Simulation summary

Measurements on NaBiO3 (R-3) find a volume of 14.31 Å³/atom (diffraction). When the sodium bismuth oxide NaBiO3 [R-3c] is calculated with SevenNet-l3i5+D3(BJ) (machine-learned potential), the V/N is 13.6 Å3/atom.
When V_Ag^0 in silver cobalt oxide AgCoO2 [R-3m] (28-atom simulation cell, with respect to the elemental phases) is calculated with r2SCAN (remark: doubtful: it includes the strain energy of another functional's geometry), the E_f is 0.91 eV.
When the (001) surface of rutile GeO2 [P42/mnm] (4.3 Å film) is calculated with PBE0@PBE, the ionization energy is 8.69 eV.
We ran rev-vdW-DF2 on HfPtSe3Te [Pm] and found that its V/N is 23.9 Å3/atom.
We ran HSE06@PBE on the (100) surface plane of calcium lanthanum aluminum oxide CaLaAlO4 [I4mm] (7.4 Å thick layer) and found that its ionization energy is 5.93 eV.
When the (010) surface plane of monoclinic LiYO2 [P2_1/c] (6.1 Å thick layer) is calculated with PBEsol, the theoretical minimum direct energy gap is 2.877 eV.
When a slab model of the (110) surface of vanadium boride VB (thickness ~8 Å, Ta replacing the outermost V atoms) is calculated with PBE, the density of states N(E) averaged over approximately E_F ± 0.2 eV is 0.607 states/eV per atom.
We ran PBEsol+D3(BJ) on Al3In2As3Sb2 [Cm] and found that its formation energy per atom is -0.16 eV per atom.
In experiments on AlN (wurtzite, P63mc), the electron affinity is 1.9 eV (298 K). When the (10-10) surface plane of aluminum nitride AlN (8.1 Å thick layer) is calculated with PBEsol+D3(BJ), the CBM depth below vacuum is 3.06 eV.
When Ge_Si^0 in MoGeSi [I4mm] (supercell size: 27 atoms) is calculated with PBE, the mean outward relaxation of the nearest neighbours around the defect is 0.021 angstrom and the maximum host-atom displacement Δr_max is 0.028 angstrom.
We ran LDA on ScZnAlO4 [R3m] (remark: without LO-TO splitting) and found that its highest optical phonon frequency at Γ is 716 cm-1.
When Co2PtNiAl4 intermetallic [Amm2] is calculated with vdW-DF-C09 (remark: doubtful: it relaxed to a cell whose proportions differ from the given one's by over 8%), the density of states N(E) averaged over approximately E_F ± 0.4 eV is 0.553 states/eV per atom, the spin polarization P close to the Fermi level is 0.35 % and the largest on-site spin moment is 0.139 μ_B.
We ran MACE-MPA-0 (machine-learned potential) on the indium scandium gallium nitride In2Sc3GaN6 [Cm] and found that its Debye temperature derived from elastic moduli is 431.5 K.
When the (110) surface plane of aluminum arsenide AlAs (4.0 Å thick layer) is calculated with LDA, the surface energy per unit area is 0.75 J m⁻².
We ran PBE+D2 on the (100) surface plane of InAl6 intermetallic [C2/m] (4.7 Å thick layer) and found that its density of states N(E) averaged over approximately E_F ± 0.2 eV is 0.435 states/eV per atom.
We ran PBEsol on the (010) surface plane of FeB-type HfSi (3.8 Å thick layer) (remark: doubtful) and found that its work function φ is 4.13 eV.